DFT results

formula & space group & case & theory & remark & result & experimental value \\
\hline
Pt₇Cu & Fm3̄m & pressure: 2.5 GPa & rMS-RPBEl & - & average volume per atom 14.4 Å3/atom & Pt7Cu (Fm-3m) at ambient pressure: volume 14.77 Å³/atom (diffraction) \\
Y₂PdPb & P2₁/m & - & r²SCAN & - & electronic DOS in a window of about ±0.2 eV centered on the Fermi energy 0.287 states/eV per atom & - \\
Ge₆SnSi₃C₆ & Pm & - & PET-OMat-S (machine-learned potential) & - & average volume per atom 14.4 Å3/atom & - \\
La₄Zn₄Mg₃In & Pm & - & r²SCAN & - & formation energy per atom -0.32 eV atom⁻¹ & - \\
palladium monotelluride (PdTe) & F4̄3m & - & r²SCAN & - & longitudinal sound velocity v_l (polycrystalline) 3.315 km s⁻¹; transverse acoustic velocity v_T in polycrystalline form 0.591 km s⁻¹; θ_D^el 67.12 K & PdTe (NiAs-type hexagonal, P63/mmc): Debye temperature 213 K (single crystal, calorimetric, low-temperature specific heat) \\
UPt₂In & I4/mmm & ε_biax = +3% in the (001) plane & rev-vdW-DF2 & - & electronic DOS in a window of about ±0.4 eV centered on the Fermi energy 1.627 states/eV per atom; largest on-site spin moment 1.612 μ_B & - \\
TiNb2WC4 & R3m & - & PET-OMAD-S (machine-learned potential) & without LO-TO splitting & highest phonon wavenumber at q = 0 (without LO–TO splitting) 691 cm⁻¹ & - \\
ordered In₀.₅Ga₀.₅Se & P4₂/m & - & PET-OMat-S (machine-learned potential) & - & formation energy per atom -0.41 eV atom⁻¹ & - \\
Sr₂TeCl₂ & P3̄m1 & fixed Ca₂TeCl₂ cell & rev-vdW-DF2 & - & theoretical minimum direct band gap 3.261 eV & - \\
Mg₂GeS₄ & Fd3̄m & - & TASK & - & CBM effective mass 0.22 mₑ & - \\
CaPdNi & Imma & - & GGA-PBEsol & - & ρ_calc 6.875 g/cm³; ⟨d_NN⟩ 2.697 angstrom; cell length a 5.036 angstrom; unit-cell parameter b 5.399 angstrom; unit-cell parameter c 7.290 angstrom; mean bond length between the Ni site and its 6 nearest neighbours 2.569 angstrom & - \\
NaCuSe & Cmme & - & HSE & - & theoretical bandgap 2.90 eV & - \\
TiNb11 & Immm & at 4 GPa & r²SCAN & - & longest Ti bond length in the first coordination shell 2.844 angstrom; relative volume variation -2.230 % & - \\
Ti₂CrCN₂ & Fmm2 & pressure: 8 GPa & GGA-PBEsol & - & average volume per atom 8.9 Å3/atom & - \\
orthorhombic lead(II) zirconate & - & ε_biax = +2% in the (001) plane & HSE & - & average volume per atom 14.7 Å3/atom & unstrained PbZrO3 (Pbam): volume 14.25 Å³/atom (300 K, diffraction) \\
Pd₄CuIn & F4̄3m & - & MACE-MPA-0 (machine-learned potential) & - & formation energy per atom 0.00 eV atom⁻¹ & - \\